Calculated properties

Task: estimate the GGA-PBEsol result for AlBNAs (R3m) (-2.25% biaxial strain in the (0001) plane).
Answer: ΔE vs. the undeformed cell 16.31 meV/atom and mean in-plane stress σ<sub>∥</sub> (positive = tensile) -9.507 GPa

Task: estimate the MACE-MPA-0 (machine-learned potential) result for NbLiO<sub>3</sub> (C2/m).
Answer: total-energy difference E − E_R-3c 12.46 meV/atom

Task: estimate the GGA-PBEsol result for BaHg2Si2Se7 (Pc) (+3% biaxial strain in the (001) plane, other dimensions held).
Answer: mean nearest-neighbour distance 2.426 Å, shortest bond length from Hg to its first coordination sphere 2.513 Å and longest Hg bond length in the first coordination shell 2.707 Å

Q: What does r²SCAN give for Ni<sub>3</sub>PtGeSi<sub>3</sub> (Pm)?
A: The formation enthalpy is -0.47 eV atom⁻¹.

Q: What does LDA give for In<sub>3</sub>ScBi<sub>2</sub>N<sub>6</sub> (C2) (remark: doubtful: it includes the strain energy of another functional's geometry)?
A: The formation enthalpy is -0.12 eV atom⁻¹.

Q: What does GGA-PBE give for TiSi (Cmmm) (+4.5% biaxial strain in the (001) plane, other dimensions held)?
A: The theoretical band gap E<sub>g</sub> is 0.00 eV.
In the lab, unstrained TiSi (Pnma) shows a band gap of 0 eV (metallic, no gap).

Q: What does TPSS give for TaBiBa<sub>2</sub>O<sub>6</sub> (P4/mmm) (at 16 GPa)?
A: The density of states N(E) averaged over approximately E<sub>F</sub> ± 0.2 eV is 0.116 states/eV per atom.

Task: estimate the PET-OMat-S (machine-learned potential) result for NbTaN<sub>2</sub> (Imm2) (Imm2 order with 75% unlike pairs).
Answer: volume 11.0 Å^3/atom

Task: estimate the PET-OMAD-S (machine-learned potential) result for Sc2Zn2CP2 (P-6m2).
Answer: bulk modulus K 98 GPa

Q: What does GGA-PBE give for TiN?
A: The density of states N(E) averaged over approximately E<sub>F</sub> ± 0.2 eV is 0.429 states/eV per atom, the average Fermi velocity is 6.962 10⁵ m/s, the G<sub>VRH</sub> is 187.0 GPa, the Young's modulus (Voigt–Reuss–Hill average) is 458.5 GPa, the stiffness matrix element C11 is 583.2 GPa and the stiffness matrix element C12 is 126.8 GPa.
Experimentally, it has a shear modulus of 192 GPa (cubic), a Young's modulus of 450 GPa (298 K), a C11 of 625 GPa (cubic) and a C12 of 165 GPa (cubic).

Task: estimate the GGA-PBE result for Mo<sub>2</sub>Ta (I4/mmm).
Answer: density of states N(E) averaged over approximately E<sub>F</sub> ± 0.2 eV 0.427 states/eV per atom and average Fermi velocity 7.798 10⁵ m/s

Task: estimate the MACE-MPA-0 (machine-learned potential) result for BaSrZrTiO6 (Pmmm).
Answer: G<sub>VRH</sub> 89.08 GPa, Young's modulus (Voigt–Reuss–Hill average) 224.8 GPa, Voigt-Reuss-Hill Poisson ratio ν<sub>VRH</sub> 0.262, v<sub>L</sub> (polycrystal) 7.080 km s⁻¹, transverse elastic wave velocity in the polycrystal 4.021 km s⁻¹ and θ<sub>D</sub> from the mean sound velocity 554.0 K

Task: estimate the LDA result for V<sub>3</sub>MoO<sub>8</sub> (C2/m) (remark: doubtful).
Answer: volume 9.7 Å^3/atom

Q: What does r²SCAN give for cubic ZrPbO<sub>3</sub> (Pm-3m)?
A: The volume is 14.4 Å^3/atom.
When ZrPbO3 (Pbam) is measured, the volume is 14.27 Å³/atom (100 K, diffraction).

Task: estimate the GGA-PBEsol result for AuNi<sub>3</sub> (R-3m) (+1.5% shear strain between [1-100] and [11-20]).
Answer: magnetic moment 0.43 Bohr magnetons per atom
Experiment gives unstrained Ni0.75Au0.25 (alloy, Fm-3m) a saturation moment per atom of 0.32 μB (quenched solid solution, from saturation magnetisation extrapolated to 0 K).

Q: What does LDA give for GaAl<sub>2</sub>BAs<sub>4</sub> (P-42m) (+2.4% biaxial strain in the (001) plane, other dimensions held)?
A: The theoretical lowest direct band-gap energy E<sub>dir</sub> is 0.699 eV.

Q: What does PET-OMat-S+D3(BJ) (machine-learned potential) give for a sheet of GaTe (+2.4% biaxial strain in its plane) (remark: without LO-TO splitting)?
A: The highest phonon wavenumber at q = 0 (without LO–TO splitting) is 272 cm-1.

Q: What does LDA give for a 2D sheet of PbPSe<sub>3</sub>?
A: The VBM depth below vacuum is 5.79 eV.

Task: estimate the LDA result for HgMgAg<sub>2</sub>As<sub>2</sub>S<sub>6</sub> (P1) (+1.5% uniaxial strain along [100]).
Answer: theoretical band gap E<sub>g</sub> 1.35 eV

Task: estimate the GGA-PBEsol result for a 2D sheet of BAs.
Answer: VBM depth below vacuum 4.96 eV

Task: estimate the LDA result for GaRhLi<sub>2</sub> (F-43m) (+3% biaxial strain in the (001) plane).
Answer: density of states N(E) averaged over approximately E<sub>F</sub> ± 0.2 eV 0.333 states/eV per atom and average Fermi velocity 7.502 10⁵ m/s

Q: What does GGA-PBE give for SrCuPbO4 (I4mm)?
A: The density of states N(E) averaged over approximately E<sub>F</sub> ± 0.2 eV is 0.317 states/eV per atom.

Q: What does PBE+U give for CrV<sub>5</sub>O<sub>9</sub>F<sub>3</sub> (Amm2)?
A: The volume is 11.1 Å^3/atom.

Task: estimate the PET-MAD-S 1.6 (machine-learned potential) result for MoVC2 (Pmma).
Answer: bulk modulus K 262 GPa

Q: What does GGA-PBE give for RuHfSr<sub>2</sub>O<sub>6</sub> (I4/m) (+1.2% uniaxial strain along [110])?
A: The density of states N(E) averaged over approximately E<sub>F</sub> ± 0.2 eV is 0.283 states/eV per atom, the spin polarisation of the electronic states near the Fermi level is -98.58 %, the maximum spin magnetic moment on a single atom is 1.402 μB, the ΔE vs. the undeformed cell is 1.478 meV/atom and the stress along the uniaxial loading direction (positive for tension) is 3.204 GPa.

Task: estimate the GGA-PBE result for trigonal YAl$_{2}$BN$_{4}$ (P3m1).
Answer: electron band mass 0.37 m_0

Task: estimate the PBE0 result for ThOSe (P4/nmm) (on the lattice of ThOTe).
Answer: theoretical band gap E<sub>g</sub> 2.67 eV
In the lab, unstrained ThOSe (P4/nmm) shows a band gap of 1.65 eV (single crystal, single-crystal optical absorption).

Task: estimate the GGA-PBE result for CdAu<sub>4</sub>Na<sub>2</sub>S<sub>4</sub> (Ibam).
Answer: harmonic mean of the directional hole effective masses 1.068 m_0

Task: estimate the GGA-PBE result for Zr<sub>2</sub>LaNaO<sub>6</sub> (I-42m).
Answer: harmonic mean of the directional hole effective masses 1.279 m_0

Q: What does GGA-PBEsol give for ZrHfBa<sub>2</sub>O<sub>6</sub> (Fm-3m)?
A: The volume is 14.5 Å^3/atom.

Task: estimate the MACE-MPA-0 (machine-learned potential) result for Al<sub>2</sub>YLuO<sub>6</sub> (P4/mmm).
Answer: stiffness matrix element C44 142.3 GPa

Task: estimate the r2SCAN+D4 result for BiOBr (Pnma) (+1.5% biaxial strain in the (001) plane).
Answer: ε<sub>∞</sub> (isotropic average) 5.646 and n<sub>∞</sub> (orientational average) 2.376
Experiment gives BiOBr (layered BiOBr, P4/nmm) a refractive index of 2.2 (nanostructure, at 1550 nm, in the basal plane, spectral ellipsometry).